At the r²SCAN level, the (100) surface of Pb3Sn2Se2Te3 (C2/m, monoclinic) (d_slab = 12.7 Å) shows an average nearest-neighbor distance of 2.944 angstrom, a slab thickness between the outermost nuclei of 12.20 angstrom and a min. internuclear distance of 2.829 angstrom.
At the PBEsol+D3 level, the (11-20) surface of MgZnS2 (P3m1) (7.8 Å film) (remark: doubtful: it includes the strain energy of another functional's geometry) shows a γ_surf of 0.7 J m⁻².
At the PET-OMat-S (machine-learned potential) level, Ru3Ir (P-6m2, hexagonal) shows a mean atomic volume of 14 A^3/atom.
According to HSEsol, ordered Mg0.75Zn0.25Te (Cm, monoclinic) has a calculated band gap of 2.5 eV.
According to DD-PBE0, a Hf atom occupying a Bi lattice site (Hf_Bi) in bismuth orthosilicate (I-43d, cubic) (1 in every 8 substituted) has a calculated widest band gap in the vicinity of the Fermi level of 3.803 eV, a calculated E_LUMO − E_HOMO of 0.000 eV, a net spin magnetization integrated over the cell of 1 μB and a maximum site-projected spin moment of 0.060 μB. In experiments on undoped Bi4Si3O12 (I-43d), the optical gap is 4.35 eV (single crystal, transmission cut-off wavelength).
At the GGA-PBEsol level, Ba4RhO (P2/m) shows a near-Fermi-level density of states (DOS, window half-width ≈ 0.4 eV) of 0.677 states/eV per atom.
At the r²SCAN+D3(BJ) level, CdZn3S4 (R3m) shows a formation enthalpy of -1.0 eV per atom.
According to HSE, a N atom occupying an O lattice site (N_O) (next to 3 Ga) in ScInGa2O6 (Cm, monoclinic) (1 in every 18 substituted) has a substitution energy E_sub of 4.5 eV.
According to PET-OMAD-S (machine-learned potential), HfZr3V3N7 (R3m, rhombohedral) has a G_VRH of 134.2 GPa, a VRH-averaged elastic modulus E of 342.9 GPa, an elastic constant C11 of 417.1 GPa, an elastic constant C12 of 167.9 GPa, an elastic constant C13 of 188.3 GPa and an elastic constant C33 of 391.6 GPa.
At the r²SCAN+rVV10 level, a Si atom occupying a N lattice site (Si_N) (site 3 of 3) in Ca2LaTaN4 (Pmn21, orthorhombic) (1 in every 16 substituted) shows a net spin magnetization integrated over the cell of 1 μB and a maximum site-projected spin moment of 0.284 μB.
At the rev-vdW-DF2 level, a neutral Cu-site vacancy (V_Cu) (site 1 of 2) in MgCu6Al (P-6m2, hexagonal) (24 atoms/cell) shows a near-Fermi-level density of states (DOS, window half-width ≈ 0.4 eV) of 0.273 states/eV per atom.
At the GGA-PBEsol level, a neutral H interstitial in Ge9C (Cm) (30-atom cell) shows a near-Fermi-level density of states (DOS, window half-width ≈ 0.4 eV) of 0.140 states/eV per atom.
At the MACE-MPA-0 (machine-learned potential) level, the (100) surface of LaRuIrGa2 (I-4m2) (4.4 Å film) shows a γ_surf of 1.3 J m⁻².
According to GGA-PBEsol, the (100) surface of Fe2Pd8Sb (C2/m, monoclinic) (d_slab = 20.0 Å) has an average nearest-neighbor distance of 2.589 angstrom, a slab thickness between the outermost nuclei of 18.70 angstrom and a min. internuclear distance of 2.465 angstrom.
According to GGA-PBEsol, the (10-10) surface of D019 Fe3Ga (P63/mmc, hexagonal) (d_slab = 8.8 Å) has a near-Fermi-level density of states (DOS, window half-width ≈ 0.2 eV) of 1.050 states/eV per atom, a near-E_F spin polarization of -9.77 % and a maximum site-projected spin moment of 2.358 μB.
At the BEEF-vdW level, SnSi3CGe3 (Amm2, orthorhombic) shows a near-Fermi-level density of states (DOS, window half-width ≈ 0.2 eV) of 0.238 states/eV per atom.
At the LAK level, ScNiCuSn (F-43m, cubic) shows a near-Fermi-level density of states (DOS, window half-width ≈ 0.4 eV) of 0.378 states/eV per atom.
According to r²SCAN, a neutral Sc-on-Al antisite in YSc4Al2N7 (C2/m) (42-atom cell) has a mean outward displacement of first-shell atoms from the defect site of 0.068 angstrom and a maximum atomic displacement in the host lattice of 0.100 angstrom.
According to HSE, Mo2Co3Rh3 (Pm, monoclinic) has a magnetic moment per atom of 0.5 μB per atom.
According to r²SCAN+D3(BJ), ordered InP0.6Sb0.4 (C2, monoclinic) has a m_e* of 0.04 m_e.
At the GGA-PBEsol level, an Ag atom occupying a Cu lattice site (Ag_Cu) (next to 4 Cu, 4 Mg and 4 Pd) in Mg2Pd3Cu3 (Pmmm, orthorhombic) (1 in every 12 substituted) shows a near-Fermi-level density of states (DOS, window half-width ≈ 0.4 eV) of 0.253 states/eV per atom.
At the HSE level, MnReAu2Ga4 (C2/m) (remark: doubtful: it includes the strain energy of another functional's geometry) shows a mixing energy relative to MnAuGa2 and ReAuGa2 in the Pmma structure of -85.90 meV/atom.
According to HSE, Fe2Ni3Cu (P4/mmm, tetragonal) has a magnetic moment per atom of 1.4 μB per atom.
At the GGA-PBEsol level, Pt3Ni2Au (P4/mmm, tetragonal) shows a unit cell dimension a of 2.725 angstrom, a lattice constant c of 11.21 angstrom, a mass per unit volume of 17.94 g/cm^3, an average nearest-neighbor distance of 2.609 angstrom and a min. internuclear distance of 2.582 angstrom.